DFT results

formula	symmetry	system	expt.	functional	remark	result
AgSeO3	P21/m	-	-	MACE-MPA-0 (machine-learned potential)	-	cell volume per atom 13.6 A^3/atom
In2B2O4SeS	Cm, #8	-	-	HSE06 hybrid DFT	-	computed VBM–CBM gap 2.32 eV
Hg2SiGeSe2	Pc	-	-	DFT-LDA	doubtful: it includes the strain energy of another functional's geometry	mixing energy relative to HgGeSe and HgSiSe in the Pmn21 structure -2.325 meV atom⁻¹
HgZnSSe	P3m1, #156	(0001)-plane biaxial strain: +1%	-	r2SCAN meta-GGA	-	computed VBM–CBM gap 0.29 eV
α-cristobalite GeO2	P41212	-	GeO2 (rutile, P42/mnm): band gap = 4.68 eV (10 K, optical absorption)	OFR2	-	computed minimum vertical band gap 3.393 eV
InS	Pnnm	+1% biaxial strain in the (100) plane	unstrained InS (Pnnm): band gap = 1.9 eV (single crystal, 300 K, optical measurements)	HSE06 hybrid DFT	-	computed VBM–CBM gap 2.08 eV
SrInAlTe2Se2	Pnc2	-	-	r2SCAN meta-GGA	-	mh* (harmonic average over directions) 0.799 m_e; Γ-point frequency of the computational cell's topmost phonon branch 360.9 1/cm; mixing energy relative to SrInAlTe4 and SrInAlSe4 in the P4/nbm structure 19.72 meV atom⁻¹
Ti2VSi2	P4/mbm, #127	-0.5% strain applied along the [110] axis	-	HSE06 hybrid DFT	-	lowest optical phonon frequency at Γ (imaginary shown as negative) 148.5 1/cm
La2Ni3Ge	P-6m2, #187	-	-	DFT (PBEsol)	-	average DOS within approximately ±0.2 eV of the Fermi level 0.678 states/eV per atom; G_VRH 28.54 GPa; VRH-averaged elastic modulus E 77.96 GPa; elastic stiffness constant C11 149.4 GPa; elastic stiffness constant C12 103.6 GPa; elastic stiffness constant C13 65.92 GPa
NbV4W	F-43m, #216	-	-	HSE06 hybrid DFT	without LO-TO splitting	maximum zone-center phonon frequency (no LO-TO splitting) 414 1/cm
Mg2ZrN2	P-3m1	-1% uniaxial strain along [0001]	-	PET-OMat-S (machine-learned potential)	-	strain energy per atom 0.687 meV atom⁻¹; uniaxial stress (tension positive) -1.596 GPa
InAl3Sb2As2	P3m1, #156	-	-	PET-MAD-S 1.6 (machine-learned potential)	without LO-TO splitting	maximum zone-center phonon frequency (no LO-TO splitting) 361 1/cm
MgHfFe4	F-43m, #216	-	-	HISS	doubtful	bulk modulus B 97 GPa
CsKAuP	P21/m, #11	-	-	r²SCAN+D3(BJ)-ATM	-	cell volume per atom 31.0 A^3/atom
YTiNi4Ga2	P-6m2	on the lattice of YScNi4Ga2	-	r²SCAN+rVV10	-	average DOS within approximately ±0.2 eV of the Fermi level 0.707 states/eV per atom
AuI	P-3m1, #164	-	AuI (P42/ncm): volume = 32.48 Å³/atom (diffraction)	PET-MAD-S 1.6+D3(BJ) (machine-learned potential)	-	cell volume per atom 30.8 A^3/atom